Within HSE06+D3, full-Heusler Rh2MnGe is found to have a spin magnetic moment of Rh of 0.51 μB and a spin magnetic moment of Mn of 4.05 μB. Within revTPSS, LaNiC2 in No. 38 is found to have a cell parameter a of 3.958 Å, a lattice parameter b of 4.538 Å and a unit-cell parameter c of 6.106 Å. Experiment gives LaNiC2 (Amm2) a = 3.96, b = 4.564, c = 6.203 Å (orthorhombic Amm2, powder XRD, on the paper's own axes). Within r²SCAN+D4, CsCl-type TiFe is found to have an incompressibility of 209 GPa. Re2Al in No. 139 was studied in r²SCAN+rVV10, where its energy required to separate the solid into free neutral atoms equals 6.87 eV per atom.